Computed values

Formula; Space group; expt.; Method; Remark; Calculated band gap [eV]
Zn₅S₂Se₃; Imm2, No. 44; ZnS0.4Se0.6 (alloy, F-43m): band gap 2.83 eV (film, optical transmittance); HSE06 hybrid DFT; -; 2.7
MgV₂F₆; C2/m, No. 12; -; HSE06+D3(BJ); not the ground state; 3.6